Simulation summary

At the TASK level, Cs2MoOI5 (I4mm) (remark: not the ground state) shows a largest single-site spin moment (m_max) of 1.020 μB.

According to r2SCAN+rVV10, Mn7S3Te4 (Imm2) (remark: not the ground state) has a largest single-site spin moment (m_max) of 4.604 μB.

According to TASK, ordered Cd0.5Hg0.5MnTe2 (P3m1) (on the lattice of CdHgZn2Te4) has a largest single-site spin moment (m_max) of 4.556 μB.

According to HISS, NiTaO4 (F222) (on the lattice of FeTaO4) has a largest single-site spin moment (m_max) of 1.091 μB.

At the PBEsol+U level, La2Cr2O3Se2 (I4/mmm) (remark: not the ground state) shows a largest single-site spin moment (m_max) of 3.780 μB.

According to HLE17, Ba2LaRuO6 (R-3) (+1.5% biaxial strain in the (0001) plane) (remark: not the ground state) has a largest single-site spin moment (m_max) of 2.127 μB. In experiments on unstrained Ba2LaRuO6 (P-1), the ordered moment is 1.96 μB (powder, for Ru, neutron diffraction).

According to HSE, NiZrO3 (R-3) (+1% biaxial strain in the (10-10) plane) has a largest single-site spin moment (m_max) of 1.759 μB, a total energy per atom referenced to zero strain of 1.772 meV atom⁻¹ and an average in-plane stress (σxx + σyy)/2 (tensile > 0) of 2.482 GPa.

According to rMS-RPBEl, MnSb2O6 (P-31m) has a largest single-site spin moment (m_max) of 4.610 μB. Experiment gives MnSb2O6 (trigonal chiral P321) an ordered moment of 4.6 μB (for Mn, 2.6 K, neutron powder diffraction).

At the HSE level, ZnFeP2O7 (P1) shows a largest single-site spin moment (m_max) of 3.690 μB.

At the rVV10 level, copper trifluoride (C2/m) (-2.4% biaxial strain in the (001) plane, other dimensions held) shows a largest single-site spin moment (m_max) of 1.102 μB, a total energy per atom referenced to zero strain of 6.295 meV atom⁻¹ and an average in-plane stress (σxx + σyy)/2 (tensile > 0) of -3.494 GPa.

At the rVV10+SOC level, CuBrCl (P2_1/m) (remark: doubtful) shows a largest single-site spin moment (m_max) of 0.121 μB.

At the HSE06+D3(BJ) level, titanium(III) chloride (R-3) (at 3 GPa) shows a largest single-site spin moment (m_max) of 0.856 μB.

According to HSE, CoPtF6 (R-3) (-0.8% biaxial strain in the (10-10) plane) has a largest single-site spin moment (m_max) of 2.739 μB, a total energy per atom referenced to zero strain of 0.406 meV atom⁻¹ and an average in-plane stress (σxx + σyy)/2 (tensile > 0) of -0.623 GPa.

At the r²SCAN level, AlFeB2O6 (R-3) (remark: not the ground state) shows a largest single-site spin moment (m_max) of 4.142 μB.

At the HSE level, CsLiMnTe2 (I-4m2) (-1.6% biaxial strain in the (001) plane) (remark: not the ground state) shows a largest single-site spin moment (m_max) of 4.636 μB, a total energy per atom referenced to zero strain of 2.328 meV atom⁻¹ and an average in-plane stress (σxx + σyy)/2 (tensile > 0) of -0.710 GPa.

According to HSE12s, Ca3FeCu2O6 (C2/m) has a largest single-site spin moment (m_max) of 3.610 μB.

According to AM05, LiLa2RuO6 (P2_1/c) (remark: not the ground state) has a largest single-site spin moment (m_max) of 1.420 μB. In experiments on LiLa2RuO6 (P21/c), the ordered moment is 2.2 μB (powder, for Ru, neutron diffraction).

At the BEEF-vdW level, Al3VO4Cl4 (Fmm2) shows a largest single-site spin moment (m_max) of 1.843 μB.

At the r2SCAN-L level, Mg3VO4 (Cmmm) (remark: not the ground state) shows a largest single-site spin moment (m_max) of 2.598 μB.

According to r2SCAN+rVV10, GeVTe3 (R-3) has a largest single-site spin moment (m_max) of 2.095 μB.

According to optB88-vdW, K2CoF2Br2 (C2/m) (remark: doubtful: the run may have ended in a false, metastable or unconverged electronic or spin state) has a largest single-site spin moment (m_max) of 2.542 μB.

At the B1WC level, nickel(II) tungstate (P2/c) (+0.75% biaxial strain in the (010) plane) (remark: not the ground state) shows a largest single-site spin moment (m_max) of 1.691 μB. Experimentally, NiWO4 (P2/c) has an ordered moment of 2.25 μB (for Ni, by neutron diffraction, on a single crystal).

At the r2SCAN+D3(BJ) level, vanadium(IV) selenide (R3m) (at 2 GPa) shows a largest single-site spin moment (m_max) of 1.073 μB.

According to HISS, K2CuF2Br2 (C2/m) has a largest single-site spin moment (m_max) of 0.795 μB.